First-principles data

Calculations on Ba4LiZn3Ge4 (space group I-42m) with PBEsol yield a lowest optical phonon at the zone centre (negative if imaginary) of 58.80 cm⁻¹. Calculations on FeV (space group Pm-3m) (-3% biaxial strain in the (001) plane, other dimensions held) with PET-OMat-S (machine-learned potential) yield an energy relative to the unstrained cell of 30.47 meV/atom and a mean in-plane stress, positive in tension of -14.46 GPa. Calculations on HgCd4Se5 (space group R3m, No. 160) with AM05 (remark: doubtful: the gap is so narrow that the bands may be inverted) yield a hole mass (harmonic mean over directions) of 0.082 m_e. Calculations on LaIr2Zn2 (space group I4/mmm) with r2SCAN+SOC yield a volume of 19 Å³ per atom. With TASK, we obtain for Nb5Fe (space group P4/mmm, No. 123) (+1.6% (001) biaxial strain, out-of-plane dimension fixed) a density of states within about 0.2 eV of the Fermi level of 0.978 states/eV per atom, a spin polarisation near the Fermi level of 9.17 % and a largest spin moment on one atom of 2.698 μB. With MACE-MPA-0 (machine-learned potential), we obtain for Fe2GaB2 (space group Cmmm, No. 65) (remark: without LO-TO splitting) a highest zone-center phonon frequency of 885 cm⁻¹. With MACE-MPA-0 (machine-learned potential), we obtain for V2RhC (space group P63/mmc) a lowest optical phonon at the zone centre (negative if imaginary) of 63.98 cm⁻¹. Calculations on Ga4Se3S (space group P63mc, No. 186) (biaxial ε_∥ = -1.2%, (0001) plane) with HSE06+D3(BJ) yield a calculated smallest direct gap of 2.272 eV, an energy relative to the unstrained cell of 2.839 meV/atom and a mean in-plane stress, positive in tension of -1.690 GPa. Calculations on beta-YAl3 (space group R-3m, No. 166) with PET-OMat-S (machine-learned potential) yield a volume of 20 Å³ per atom. Calculations on HfZrO4 (space group Pmn21, No. 31) with r2SCAN yield a density of 9.226 g/cm³, a mean distance to the nearest neighbour of 2.142 Å, a lattice constant a of 3.333 Å, a lattice constant b of 5.558 Å, a lattice constant c of 6.484 Å and a mean distance from Hf to its 9 nearest neighbours of 2.269 Å. With PBEsol, we obtain for Hf2NbRu2Cu (space group P4mm, No. 99) a resistivity at 300 K of 39 μΩ cm. Calculations on Ru4Ni2Al3Ga3 (space group I4/mmm, No. 139) with HSE06 yield a volume of 13 Å³ per atom. Calculations on CdZn3Te4 (space group P-43m, No. 215) with PET-OMat-S (machine-learned potential) (remark: without LO-TO splitting) yield a highest zone-center phonon frequency of 165 cm⁻¹. Calculations on ReTe2 (space group P-6m2) with vdW-DF-cx (remark: doubtful: it includes the strain energy of another functional's geometry) yield a formation energy of 0.2 eV per atom. With PBEsol, we obtain for TaRuCo (space group P63/mmc, No. 194) a lowest optical phonon at the zone centre (negative if imaginary) of 90.03 cm⁻¹. With r2SCAN, we obtain for chalcopyrite GaAlP2 a volume of 20 Å³ per atom. Calculations on CaYB2O6 (space group R-3, No. 148) with PBEsol yield an elastic constant C44 of 41.46 GPa, a Poisson's ratio (Hill average) of 0.330, a longitudinal speed of sound in a polycrystal of 6.705 km/s, a transverse speed of sound in a polycrystal of 3.377 km/s and an elastic Debye temperature of 490.5 K. Calculations on InGa2AlN2As2 (space group Cm) with HSE06 yield a calculated band gap of 0.0 eV. With rVV10, we obtain for Ca2ICl3 (space group Cm) a formation energy of -2.5 eV per atom. Calculations on Cu2SnS3 (space group Imm2) (at 3 GPa) with r2SCAN yield a lattice constant a of 3.831 Å, a lattice constant b of 11.35 Å, a lattice constant c of 5.313 Å, a density of 4.914 g/cm³, a mean distance to the nearest neighbour of 2.288 Å and a shortest distance from Cu to its first shell of neighbours of 2.261 Å. When Cu2SnS3 (cubic, F-43m) at ambient pressure is measured, the density is 4.69 g/cm³ (X-ray density from lattice parameters). Calculations on Y2RuSi (space group Amm2, No. 38) with r2SCAN yield an electron-phonon coupling constant λ of 0.389 and an electrons' mean free path at 300 K of 4.477 nm. With r2SCAN, we obtain for MgHgSn2As3P (space group P1) (+1.5% biaxial strain in the (001) plane) a lowest optical phonon at the zone centre (negative if imaginary) of 40.73 cm⁻¹. Calculations on In5P2As2Sb (space group Cm, No. 8) with PET-OMat-S (machine-learned potential) yield a formation energy of -0.2 eV per atom. With HSE06, we obtain for Ga4GeAs2Se (space group I-42m) a volume of 23 Å³ per atom. With RPA@r2SCAN, we obtain for RbTlSe (space group R3m, No. 160) a formation energy of -0.8 eV per atom. With r2SCAN, we obtain for Ba2Ag5YSe5S (space group Cm, No. 8) a mean electron effective mass of 0.54 electron masses. With HSE06, we obtain for MgZr3P (space group Pm-3m, No. 221) a lowest optical phonon at the zone centre (negative if imaginary) of 64.97 cm⁻¹. Calculations on BaPdO3 (space group R-3, No. 148) with PBEsol (remark: doubtful) yield a mean electronic relative permittivity of 7.788 and a long-wavelength refractive index (mean over directions) of 2.791. Calculations on Be2Hg2STe3 (space group Pmm2) with PET-MAD-S 1.6 (machine-learned potential) (remark: without LO-TO splitting) yield a highest zone-center phonon frequency of 476 cm⁻¹. With r2SCAN+D3(BJ), we obtain for tetragonal YOF a volume of 13 Å³ per atom. Experiment gives YOF (R-3m) a volume of 13.10 Å³/atom (diffraction). Calculations on MgHgZn3S3Te2 (space group Cm, No. 8) with vdW-DF-cx yield a calculated smallest direct gap of 0.586 eV. With PBEsol, we obtain for TiCoAl (space group I4mm, No. 107) a resistivity times mean free path, ρλ (mean over directions) of 12.61 10⁻¹⁶ Ω m², a resistivity times mean free path, ρλ (in the basal plane) of 12.40 10⁻¹⁶ Ω m², a resistivity times mean free path, ρλ (along c) of 13.05 10⁻¹⁶ Ω m², a Poisson's ratio (Hill average) of 0.291, a longitudinal speed of sound in a polycrystal of 6.763 km/s and a transverse speed of sound in a polycrystal of 3.669 km/s.